First-principles data

LiVCl₄ in I4₁md; revPBE; magnetic moment 0.33 μB per atom
CrNiAs in P-62m; LAK; magnetic moment 1.05 μB per atom [measured: saturation moment per atom 0.3713 μB (powder, 4.2 K, SQUID magnetometry)]
Ag₃CdNiSe₄ in P4̄3m, -0.5% uniaxial strain along [001]; LDA; magnetic moment 0.10 μB per atom
SrMnBi2 in I-4m2, +2.25% uniaxial strain along [110]; r2SCAN; magnetic moment 0.00 μB per atom
CdMnSeTe in Cm, -1.5% biaxial strain in the (001) plane; PBEsol; magnetic moment 1.25 μB per atom
ZnCdCu₂F₈ in Cmme; r2SCAN; magnetic moment 0.17 μB per atom
K₂Ni₃SnF₁₂ in R3̄m; r2SCAN; magnetic moment 0.11 μB per atom
Ni₃Au in Imm2, +0.5% biaxial strain in the (010) plane; LDA; magnetic moment 0.39 μB per atom [measured: unstrained Ni0.75Au0.25 (alloy, Fm-3m): saturation moment per atom 0.32 μB (quenched solid solution, from saturation magnetisation extrapolated to 0 K)]
RhCo₃ in P6̄m2; LDA; magnetic moment 0.00 μB per atom
double perovskite strontium copper tungstate; PBE; magnetic moment 0.10 μB per atom
MnFePtNi in Pmmm, -2.4% biaxial strain in the (001) plane; PBEsol; magnetic moment 0.00 μB per atom
NaRu₃Si₂ in P6/mmm; PBE; magnetic moment 0.26 μB per atom
W₂VN₃ in P6̄; LAK (remark: doubtful); magnetic moment 0.23 μB per atom
Ba2FeTaO6 in P4/mmm; MS2 (remark: not the ground state); magnetic moment 0.22 μB per atom
GdPd2Al in Pnma; PBE+U; magnetic moment 1.83 μB per atom
BaCaFeNbO₆ in F4̄3m; LAK (remark: not the ground state); magnetic moment 0.50 μB per atom
α-Sr₂VO₄ in I4/mmm; r2SCAN; magnetic moment 0.14 μB per atom
chromium germanium tritelluride, sheet; LDA; magnetic moment 0.60 μB per atom
VPtSSe₃ in P3m1, +0.8% biaxial strain in the (0001) plane; PBE+D3(BJ); magnetic moment 0.20 μB per atom
CdMnSe2 in Cm, -0.8% biaxial strain in the (010) plane; PBEsol; magnetic moment 0.00 μB per atom
NiMn in P4/mmm, +1.5% uniaxial strain along [001]; PBE; magnetic moment 0.00 μB per atom
KRbCo₂F₆ in Fm3̄m; PBE; magnetic moment 0.00 μB per atom
fcc cobalt metal; PBE; magnetic moment 1.69 μB per atom [measured: net moment 1.75 μB/atom (extrapolated to 0 K, by extrapolation from cubic alloys)]
Sr₃Ni₂MoO₉ in P6₃/mmc; r2SCAN; magnetic moment 0.13 μB per atom
LiCoSnO₄ in Imma; r2SCAN; magnetic moment 0.00 μB per atom
FeCuZnAl in P4mm, at 8 GPa; PBE; magnetic moment 0.49 μB per atom
Hf₂VSe₆, sheet, +1% biaxial strain in its plane; PW91; magnetic moment 0.13 μB per atom
La6Co12PdZn4 in Im-3m; PBE; magnetic moment 0.45 μB per atom
ZrVS₄ in P6̄m2, on the lattice of ZrMoS4; r2SCAN (remark: doubtful); magnetic moment 0.17 μB per atom
Sr₂FeOsO₆ in I4/mmm; PBE+U; magnetic moment 0.00 μB per atom
TiCrWN3 in P3m1, at 6 GPa; LAK; magnetic moment 0.35 μB per atom
iron monoselenide in Cmme, at 1 GPa; rev-vdW-DF2; magnetic moment 0.00 μB per atom